DFT results

Task: estimate the DFT-r2SCAN result for O3 W1 (space group Cmcm).
Answer: cell volume per atom 14 Å³ per atom
In experiments on O3 W1 (P21/c), the volume is 13.24 Å³/atom (diffraction).

Q: What does PBE+U give for Ca1 F8 Fe2 (space group I422)?
A: The cell volume per atom is 14 Å³ per atom.